Calculated properties

In the lab, unstrained ZnSnP14 (Pnma) shows a band gap of 1.6 eV. HSE06 predicts that ZnSnP<sub>14</sub> (Pnma, no. 62) (-3% strain applied along the [010] axis) has a calculated band gap E<sub>g</sub> of 1.75 eV.

evGW0@r²SCAN predicts that Pb3ZnSSe3 (Amm2) (at 0.5 GPa) has a calculated band gap E<sub>g</sub> of 0.92 eV.

HSE06 gives Cu<sub>2</sub>CdSnSe<sub>3</sub>Te (Aem2, no. 39) (remark: doubtful: it includes the strain energy of another functional's geometry) a total-energy difference E − E(ordered Cm) of 0.773 meV per atom.

In experiments on UGe3 (Pm-3m), the volume is 18.60 Å³/atom (diffraction). TM gives UGe<sub>3</sub> (Pm-3m, no. 221) a volume of 17.6 A^3/atom.

In experiments on unstrained Cu (Fm-3m), the band gap is 0 eV (a metal, no gap). LDA gives copper (under uniaxial strain of +3% in the [001] direction, other dimensions fixed) a calculated band gap E<sub>g</sub> of 0.00 eV.

PET-OMat-S (machine-learned potential) gives Mn2W7 (P-3m1) a volume of 15.1 A^3/atom.

PBEsol gives Ir<sub>2</sub>Ni (P-3m1, no. 164) (-1.5% equibiaxial strain in (11-20)) a volume of 12.8 A^3/atom.

MS-PBEl predicts that CrCo<sub>3</sub> (Pm-3m, no. 221) has a calculated band gap E<sub>g</sub> of 0.00 eV.